{"compound": "cubic Ni2CuSb", "space_group": "No. 225", "method": "r2SCAN", "modulus of elasticity in shear [GPa]": 31.9, "Young's modulus E [GPa]": 90.1, "Poisson's ratio": 0.41, "density ρ [g/cm3]": 9.67, "hydrostatic bulk modulus [GPa]": 169, "A_U": 24}
{"compound": "tetragonal Li3B5O8(OH)2", "space_group": "No. 92", "method": "r2SCAN shifted to the HSE06 gap", "long-wavelength refractive index": 1.56, "high-frequency relative permittivity": 2.43, "optical constant n at 589 nm": 1.57, "long-wavelength birefringence": 0.002, "birefringence value (Δn) at λ = 589 nm": 0.002, "V-number": 93}
{"compound": "MgMn2Pd3", "space_group": "P2/m", "method": "r2SCAN", "nearest-neighbour bond length d(Mg–Pd) [Å]": 2.71, "nearest-neighbour bond length d(Mn–Pd) [Å]": 2.71}
{"compound": "rhombohedral Zn17In2", "space_group": "No. 166", "method": "r2SCAN", "3d-projected electron count per Zn site in the occupied bands": 10, "band center ε_3d − E_F of occupied Zn states [eV]": -7.92, "5s-projected electron count per In site in the occupied bands": 1.8, "band center ε_5s − E_F of occupied In states [eV]": -4.88, "5p-projected electron count per In site in the occupied bands": 2.8, "band center ε_5p − E_F of occupied In states [eV]": -3.66}
{"compound": "ScTi5N6", "space_group": "C2/m", "method": "r2SCAN", "K_0 [GPa]": 281}
{"compound": "triclinic C6H3ClF5N", "space_group": "No. 2", "method": "r2SCAN+rVV10", "3p-projected electron count per Cl site in the occupied bands": 5.7, "normalized first moment of the occupied Cl 3p projected density of states about the VBM [eV]": -0.67, "2p-projected electron count per F site in the occupied bands": 5.2, "normalized first moment of the occupied F 2p projected density of states about the VBM [eV]": -6.02}
{"compound": "monoclinic Cs3ZrF7", "space_group": "No. 8", "measured": "Cs3ZrF7 (face-centered cubic, Fm-3m): density 4.53 g/cm³ (X-ray density)", "method": "r2SCAN", "formation energy relative to the convex hull [meV atom⁻¹]": 7, "cohesive energy per atom [eV per atom]": 4.80, "density ρ [g/cm3]": 4.28}
{"compound": "Cs2ZrP2", "space_group": "Ibam", "method": "r2SCAN+rVV10", "calculated energy band gap [eV]": 0.95}
{"compound": "trigonal K3Mn2SnCl9", "space_group": "No. 164", "method": "r2SCAN+U+rVV10", "average net Bader charge per K atom [e]": 0.90, "average net Bader charge per Mn atom [e]": 1.45, "average net Bader charge per Sn atom [e]": 1.37, "average net Bader charge per Cl atom [e]": -0.78}
{"compound": "orthorhombic Cs4Cl3F", "space_group": "No. 65", "method": "r2SCAN+rVV10", "conduction-band effective mass [m₀]": 0.42}
{"compound": "orthorhombic palladium ditelluride (PdTe2)", "space_group": "No. 58", "measured": "PdTe2 (P-3m1): band gap 0 eV (a metal, no gap)", "method": "HSE06", "calculated SOC-corrected band gap [eV]": 0.00}
{"compound": "orthorhombic Mg5In2", "space_group": "No. 72", "method": "r2SCAN", "average Bader volume of Mg [Å3]": 9.2, "average Bader volume of In [Å3]": 57.0}